{"formula": "Ba3SeO6", "sg": "R-3, #148", "xc": "r2SCAN", "atomic volume [Å³ per atom]": 15.8}
{"formula": "Pt3Ag", "sg": "P4/mmm, #123", "xc": "r²SCAN+rVV10", "atomic volume [Å³ per atom]": 15.5, "expt.": "Pt3Ag (Pm-3m): volume = 14.83 Å³/atom (diffraction)"}
{"formula": "SrCuGe", "sg": "P6_3/mmc, #194", "case": "+1.6% biaxial strain in the (11-20) plane", "xc": "HSE06", "atomic volume [Å³ per atom]": 24.3}
{"formula": "Sn3TaC", "sg": "Pm-3m", "xc": "r2SCAN", "atomic volume [Å³ per atom]": 19.7}
{"formula": "SrMoO4", "sg": "Cmcm", "xc": "PBEsol", "atomic volume [Å³ per atom]": 16.3, "expt.": "SrMoO4 (I41/a): volume = 14.55 Å³/atom (diffraction)"}
{"formula": "fergusonite LuNbO4", "sg": "C2/c", "case": "+1% biaxial strain in the (001) plane", "xc": "PBEsol", "atomic volume [Å³ per atom]": 11.8}
{"formula": "ordered In0.5Ga1.5NAs", "sg": "R3m, #160", "xc": "r2SCAN", "atomic volume [Å³ per atom]": 17.9}
{"formula": "ordered PbSe0.5Te0.5", "sg": "P-6m2, #187", "xc": "HSE06", "atomic volume [Å³ per atom]": 39.6}
{"formula": "InGa4SbP4", "sg": "Cm", "xc": "PBEsol", "atomic volume [Å³ per atom]": 22.6}
{"formula": "CaLaAu2", "sg": "Fm-3m, #225", "xc": "r2SCAN", "atomic volume [Å³ per atom]": 25.2}
{"formula": "ordered Cd0.875Zn0.125S", "sg": "P3m1, #156", "xc": "r2SCAN", "atomic volume [Å³ per atom]": 24.7}
{"formula": "BeZnSe2", "sg": "Pmn2_1, #31", "xc": "PET-OMAD-S (machine-learned potential)", "atomic volume [Å³ per atom]": 19.5}
{"formula": "Hf3ZrCN2", "sg": "I4mm, #107", "xc": "HSEsol", "atomic volume [Å³ per atom]": 13.4}
{"formula": "ordered Mg0.25Hg0.5Zn0.25O", "sg": "Cm, #8", "xc": "r2SCAN", "atomic volume [Å³ per atom]": 14.3}
{"formula": "Pd4CuGaAs", "sg": "P4/mmm, #123", "xc": "r²SCAN+SOC", "atomic volume [Å³ per atom]": 15.0}
{"formula": "TaSe2 (tantalum diselenide)", "sg": "R-3m, #166", "case": "-1.5% uniaxial strain along [11-20]", "xc": "rVV10", "atomic volume [Å³ per atom]": 23.0, "expt.": "unstrained TaSe2 (P63/mmc): volume = 21.67 Å³/atom (diffraction)"}